Calculated properties

Within MACE-MPA-0 (machine-learned potential), Rb2CaCl2I2 (I4/mmm) is found to have a polycrystalline shear modulus in the Voigt-Reuss-Hill approximation of 8.71 GPa, an isotropic Young's modulus in the Voigt–Reuss–Hill (VRH) scheme of 22.01 GPa, an elastic stiffness coefficient c11 of 36.30 GPa, an elastic stiffness coefficient c12 of 7.84 GPa, an elastic stiffness coefficient c13 of 6.68 GPa and an elastic stiffness coefficient c33 of 26.44 GPa.

In2Ga2AlAs5 (R3m) was studied in PET-MAD-S 1.6 (machine-learned potential), where its polycrystalline shear modulus in the Voigt-Reuss-Hill approximation equals 32.50 GPa, its isotropic Young's modulus in the Voigt–Reuss–Hill (VRH) scheme equals 82.66 GPa, its elastic stiffness coefficient c11 equals 107.7 GPa, its elastic stiffness coefficient c12 equals 38.18 GPa, its elastic stiffness coefficient c13 equals 32.44 GPa and its elastic stiffness coefficient c33 equals 121.7 GPa.

Within MACE-MPA-0 (machine-learned potential), LaZrBi (P4/nmm) is found to have a polycrystalline shear modulus in the Voigt-Reuss-Hill approximation of 19.69 GPa, an isotropic Young's modulus in the Voigt–Reuss–Hill (VRH) scheme of 53.75 GPa, an elastic stiffness coefficient c11 of 87.37 GPa, an elastic stiffness coefficient c12 of 77.45 GPa, an elastic stiffness coefficient c13 of 42.30 GPa and an elastic stiffness coefficient c33 of 101.3 GPa.

Within PET-OMat-S (machine-learned potential), Au4SnSb (P4/mmm) is found to have a polycrystalline shear modulus in the Voigt-Reuss-Hill approximation of 12.88 GPa, an isotropic Young's modulus in the Voigt–Reuss–Hill (VRH) scheme of 36.91 GPa, an elastic stiffness coefficient c11 of 95.88 GPa, an elastic stiffness coefficient c12 of 78.41 GPa, an elastic stiffness coefficient c13 of 85.44 GPa and an elastic stiffness coefficient c33 of 182.6 GPa.

Ti2Pt3 (C2/m) was studied in EAM (force field), where its polycrystalline shear modulus in the Voigt-Reuss-Hill approximation equals 39.28 GPa, its isotropic Young's modulus in the Voigt–Reuss–Hill (VRH) scheme equals 110.3 GPa, its polycrystalline Poisson's ratio ν (Hill average) equals 0.404, its speed of sound (longitudinal, polycrystalline) equals 4.128 km s⁻¹, its isotropic aggregate V_S equals 1.656 km s⁻¹ and its θ_D from the mean sound velocity equals 222.6 K.

TiTaNiAu (P4mm) was studied in SevenNet-l3i5 (machine-learned potential), where its polycrystalline shear modulus in the Voigt-Reuss-Hill approximation equals 34.87 GPa, its isotropic Young's modulus in the Voigt–Reuss–Hill (VRH) scheme equals 98.62 GPa, its elastic stiffness coefficient c11 equals 229.8 GPa, its elastic stiffness coefficient c12 equals 193.3 GPa, its elastic stiffness coefficient c13 equals 170.9 GPa and its elastic stiffness coefficient c33 equals 205.5 GPa.

BaPt2As (I-42d) was studied in HISS, where its polycrystalline shear modulus in the Voigt-Reuss-Hill approximation equals 20.84 GPa, its isotropic Young's modulus in the Voigt–Reuss–Hill (VRH) scheme equals 57.65 GPa, its elastic stiffness coefficient c11 equals 128.4 GPa, its elastic stiffness coefficient c12 equals 29.39 GPa, its elastic stiffness coefficient c13 equals 63.02 GPa and its elastic stiffness coefficient c33 equals 220.9 GPa.

Sn5S3Te2 (C2/m) was studied in SevenNet-l3i5 (machine-learned potential), where its polycrystalline shear modulus in the Voigt-Reuss-Hill approximation equals 21.40 GPa, its isotropic Young's modulus in the Voigt–Reuss–Hill (VRH) scheme equals 55.86 GPa, its polycrystalline Poisson's ratio ν (Hill average) equals 0.305, its speed of sound (longitudinal, polycrystalline) equals 3.664 km s⁻¹, its isotropic aggregate V_S equals 1.941 km s⁻¹ and its θ_D from the mean sound velocity equals 213.7 K.

Within PET-OMat-S (machine-learned potential), Sc3AgIn2 (P4/mmm) is found to have a polycrystalline shear modulus in the Voigt-Reuss-Hill approximation of 35.12 GPa, an isotropic Young's modulus in the Voigt–Reuss–Hill (VRH) scheme of 90.11 GPa, an elastic stiffness coefficient c11 of 96.61 GPa, an elastic stiffness coefficient c12 of 51.42 GPa, an elastic stiffness coefficient c13 of 58.96 GPa and an elastic stiffness coefficient c33 of 91.29 GPa.

Within MACE-MPA-0 (machine-learned potential), yttrium disilicate (Y2Si2O7) (Fd-3m) is found to have a polycrystalline shear modulus in the Voigt-Reuss-Hill approximation of 118.8 GPa, an isotropic Young's modulus in the Voigt–Reuss–Hill (VRH) scheme of 302.9 GPa, an elastic stiffness coefficient c11 of 406.9 GPa, an elastic stiffness coefficient c12 of 133.2 GPa, an elastic stiffness coefficient c44 of 108.1 GPa and a polycrystalline Poisson's ratio ν (Hill average) of 0.275. Measurements on Y2Si2O7 (C2/m) find a shear modulus of 65 GPa, a Young's modulus of 170 GPa and a Poisson's ratio of 0.32.

Within PET-OMAD-S (machine-learned potential), BaMg2Sb2 (I4/mmm) is found to have a polycrystalline shear modulus in the Voigt-Reuss-Hill approximation of 17.11 GPa, an isotropic Young's modulus in the Voigt–Reuss–Hill (VRH) scheme of 44.19 GPa, an elastic stiffness coefficient c11 of 76.68 GPa, an elastic stiffness coefficient c12 of 14.23 GPa, an elastic stiffness coefficient c13 of 19.19 GPa and an elastic stiffness coefficient c33 of 59.59 GPa.

ZnIn2Te4 (I-4) was studied in PET-OMAD-S (machine-learned potential), where its polycrystalline shear modulus in the Voigt-Reuss-Hill approximation equals 16.17 GPa, its isotropic Young's modulus in the Voigt–Reuss–Hill (VRH) scheme equals 41.13 GPa, its elastic stiffness coefficient c11 equals 45.13 GPa, its elastic stiffness coefficient c12 equals 25.58 GPa, its elastic stiffness coefficient c13 equals 22.91 GPa and its elastic stiffness coefficient c33 equals 39.02 GPa.

MnNi5P (P4/mmm) was studied in PET-OMat-S (machine-learned potential), where its polycrystalline shear modulus in the Voigt-Reuss-Hill approximation equals 80.98 GPa, its isotropic Young's modulus in the Voigt–Reuss–Hill (VRH) scheme equals 211.1 GPa, its elastic stiffness coefficient c11 equals 259.9 GPa, its elastic stiffness coefficient c12 equals 142.3 GPa, its elastic stiffness coefficient c13 equals 138.7 GPa and its elastic stiffness coefficient c33 equals 252.6 GPa.

ScPtCuZn (F-43m) was studied in MACE-MPA-0 (machine-learned potential), where its polycrystalline shear modulus in the Voigt-Reuss-Hill approximation equals 17.41 GPa, its isotropic Young's modulus in the Voigt–Reuss–Hill (VRH) scheme equals 49.68 GPa, its elastic stiffness coefficient c11 equals 167.4 GPa, its elastic stiffness coefficient c12 equals 59.78 GPa, its elastic stiffness coefficient c13 equals 112.7 GPa and its elastic stiffness coefficient c33 equals 114.8 GPa.

Within PET-OMat-S (machine-learned potential), MgSn2WO6 (R3) (remark: doubtful) is found to have a polycrystalline shear modulus in the Voigt-Reuss-Hill approximation of 27.98 GPa, an isotropic Young's modulus in the Voigt–Reuss–Hill (VRH) scheme of 74.69 GPa, an elastic stiffness coefficient c11 of 150.4 GPa, an elastic stiffness coefficient c12 of 70.73 GPa, an elastic stiffness coefficient c13 of 28.48 GPa and an elastic stiffness coefficient c33 of 132.5 GPa.

NaGeAs (P63mc) was studied in GGA-PBEsol, where its polycrystalline shear modulus in the Voigt-Reuss-Hill approximation equals 23.73 GPa, its isotropic Young's modulus in the Voigt–Reuss–Hill (VRH) scheme equals 58.67 GPa, its elastic stiffness coefficient c11 equals 91.29 GPa, its elastic stiffness coefficient c12 equals 20.86 GPa and its elastic stiffness coefficient c13 equals 17.95 GPa.

Within PET-MAD-S 1.6 (machine-learned potential), Cd2Mg2SSe3 (Amm2) is found to have a polycrystalline shear modulus in the Voigt-Reuss-Hill approximation of 17.35 GPa, an isotropic Young's modulus in the Voigt–Reuss–Hill (VRH) scheme of 46.69 GPa, a polycrystalline Poisson's ratio ν (Hill average) of 0.346, a speed of sound (longitudinal, polycrystalline) of 4.165 km s⁻¹, an isotropic aggregate V_S of 2.023 km s⁻¹ and a θ_D from the mean sound velocity of 226.8 K.

Within MACE-MPA-0 (machine-learned potential), ReMn2Ga (Fm-3m) is found to have a polycrystalline shear modulus in the Voigt-Reuss-Hill approximation of 65.04 GPa, an isotropic Young's modulus in the Voigt–Reuss–Hill (VRH) scheme of 177.1 GPa, an elastic stiffness coefficient c11 of 236.8 GPa, an elastic stiffness coefficient c12 of 201.9 GPa, an elastic stiffness coefficient c44 of 143.7 GPa and a polycrystalline Poisson's ratio ν (Hill average) of 0.362.

BaAg2Si2 (I4/mmm) was studied in PET-OMAD-S (machine-learned potential), where its polycrystalline shear modulus in the Voigt-Reuss-Hill approximation equals 40.69 GPa, its isotropic Young's modulus in the Voigt–Reuss–Hill (VRH) scheme equals 102.8 GPa, its elastic stiffness coefficient c11 equals 118.4 GPa, its elastic stiffness coefficient c12 equals 36.67 GPa, its elastic stiffness coefficient c13 equals 55.37 GPa and its elastic stiffness coefficient c33 equals 120.0 GPa.

Within r²SCAN, Ba2GaTaO6 (P4/mmm) is found to have a polycrystalline shear modulus in the Voigt-Reuss-Hill approximation of 105.1 GPa, an isotropic Young's modulus in the Voigt–Reuss–Hill (VRH) scheme of 259.8 GPa, an elastic stiffness coefficient c11 of 331.6 GPa, an elastic stiffness coefficient c12 of 107.8 GPa and an elastic stiffness coefficient c13 of 103.0 GPa.

YZrSb2 (R-3m) was studied in PET-OMAD-S (machine-learned potential), where its polycrystalline shear modulus in the Voigt-Reuss-Hill approximation equals 37.92 GPa, its isotropic Young's modulus in the Voigt–Reuss–Hill (VRH) scheme equals 98.73 GPa, its elastic stiffness coefficient c11 equals 130.2 GPa, its elastic stiffness coefficient c12 equals 47.35 GPa, its elastic stiffness coefficient c13 equals 70.18 GPa and its elastic stiffness coefficient c33 equals 111.3 GPa.

Within PET-MAD-S 1.6 (machine-learned potential), SrCaNCl (P-6m2) is found to have a polycrystalline shear modulus in the Voigt-Reuss-Hill approximation of 35.15 GPa, an isotropic Young's modulus in the Voigt–Reuss–Hill (VRH) scheme of 86.84 GPa, a ΔE (vs. P63mc phase) of 1.14 meV per atom, a polycrystalline Poisson's ratio ν (Hill average) of 0.235, a speed of sound (longitudinal, polycrystalline) of 5.397 km s⁻¹ and an isotropic aggregate V_S of 3.175 km s⁻¹.

InGa5P3As3 (P3m1) was studied in GGA-PBEsol, where its polycrystalline shear modulus in the Voigt-Reuss-Hill approximation equals 41.94 GPa, its isotropic Young's modulus in the Voigt–Reuss–Hill (VRH) scheme equals 105.4 GPa, its elastic stiffness coefficient c11 equals 132.1 GPa, its elastic stiffness coefficient c12 equals 47.10 GPa and its elastic stiffness coefficient c13 equals 32.67 GPa.

IrCu2 (Immm) was studied in MACE-MPA-0 (machine-learned potential), where its polycrystalline shear modulus in the Voigt-Reuss-Hill approximation equals 55.47 GPa, its isotropic Young's modulus in the Voigt–Reuss–Hill (VRH) scheme equals 151.3 GPa, its polycrystalline Poisson's ratio ν (Hill average) equals 0.364, its speed of sound (longitudinal, polycrystalline) equals 4.361 km s⁻¹, its isotropic aggregate V_S equals 2.015 km s⁻¹ and its θ_D from the mean sound velocity equals 287.9 K.

Within rigid-ion Morse (force field), MnZnSn2O6 (R3) is found to have a polycrystalline shear modulus in the Voigt-Reuss-Hill approximation of 61.52 GPa, an isotropic Young's modulus in the Voigt–Reuss–Hill (VRH) scheme of 160.8 GPa, an elastic stiffness coefficient c11 of 275.4 GPa, an elastic stiffness coefficient c12 of 110.8 GPa, an elastic stiffness coefficient c13 of 75.41 GPa and an elastic stiffness coefficient c33 of 201.7 GPa.

Within PET-OMAD-S (machine-learned potential), HgMg3S3Se (R3m) is found to have a polycrystalline shear modulus in the Voigt-Reuss-Hill approximation of 15.03 GPa, an isotropic Young's modulus in the Voigt–Reuss–Hill (VRH) scheme of 41.23 GPa, an elastic stiffness coefficient c11 of 79.19 GPa, an elastic stiffness coefficient c12 of 44.52 GPa, an elastic stiffness coefficient c13 of 38.26 GPa and an elastic stiffness coefficient c33 of 82.02 GPa.

Sr2Zn3O5 (Immm) was studied in PET-OMat-S (machine-learned potential), where its polycrystalline shear modulus in the Voigt-Reuss-Hill approximation equals 51.54 GPa, its isotropic Young's modulus in the Voigt–Reuss–Hill (VRH) scheme equals 132.8 GPa, its polycrystalline Poisson's ratio ν (Hill average) equals 0.289, its speed of sound (longitudinal, polycrystalline) equals 5.578 km s⁻¹, its isotropic aggregate V_S equals 3.039 km s⁻¹ and its θ_D from the mean sound velocity equals 424.6 K.

CaTaNbO6 (Cm) was studied in MACE-MPA-0 (machine-learned potential), where its polycrystalline shear modulus in the Voigt-Reuss-Hill approximation equals 49.21 GPa, its isotropic Young's modulus in the Voigt–Reuss–Hill (VRH) scheme equals 125.6 GPa, its polycrystalline Poisson's ratio ν (Hill average) equals 0.276, its speed of sound (longitudinal, polycrystalline) equals 5.484 km s⁻¹, its isotropic aggregate V_S equals 3.049 km s⁻¹ and its θ_D from the mean sound velocity equals 416.6 K.

Cd5S3SeTe (Imm2) was studied in PET-MAD-S 1.6 (machine-learned potential), where its polycrystalline shear modulus in the Voigt-Reuss-Hill approximation equals 15.89 GPa, its isotropic Young's modulus in the Voigt–Reuss–Hill (VRH) scheme equals 43.28 GPa, its polycrystalline Poisson's ratio ν (Hill average) equals 0.362, its speed of sound (longitudinal, polycrystalline) equals 3.775 km s⁻¹, its isotropic aggregate V_S equals 1.754 km s⁻¹ and its θ_D from the mean sound velocity equals 194.1 K.

AgCd2AlSe4 (I-42m) was studied in PET-OMAD-S (machine-learned potential), where its polycrystalline shear modulus in the Voigt-Reuss-Hill approximation equals 16.89 GPa, its isotropic Young's modulus in the Voigt–Reuss–Hill (VRH) scheme equals 45.89 GPa, its elastic stiffness coefficient c11 equals 69.13 GPa, its elastic stiffness coefficient c12 equals 47.52 GPa, its elastic stiffness coefficient c13 equals 47.21 GPa and its elastic stiffness coefficient c33 equals 64.84 GPa.

CsZnBiF6 (P312) was studied in PET-MAD-S 1.6 (machine-learned potential), where its polycrystalline shear modulus in the Voigt-Reuss-Hill approximation equals 7.21 GPa, its isotropic Young's modulus in the Voigt–Reuss–Hill (VRH) scheme equals 20.00 GPa, its elastic stiffness coefficient c11 equals 51.60 GPa, its elastic stiffness coefficient c12 equals 40.95 GPa, its elastic stiffness coefficient c13 equals 18.37 GPa and its elastic stiffness coefficient c33 equals 29.73 GPa.

Ag4SnSb (C2/m) was studied in PET-OMAD-S (machine-learned potential), where its polycrystalline shear modulus in the Voigt-Reuss-Hill approximation equals 20.91 GPa, its isotropic Young's modulus in the Voigt–Reuss–Hill (VRH) scheme equals 57.58 GPa, its polycrystalline Poisson's ratio ν (Hill average) equals 0.377, its speed of sound (longitudinal, polycrystalline) equals 3.352 km s⁻¹, its isotropic aggregate V_S equals 1.490 km s⁻¹ and its θ_D from the mean sound velocity equals 185.2 K.